Computed values

Q: What does PBE0 give for GaInN2 (P3m1)?
A: The calculated band gap is 2.0 eV.
In experiments on In0.5Ga0.5N (alloy, wurtzite, P63mc), the band gap is 1.75 eV (film, 295 K, optical absorption).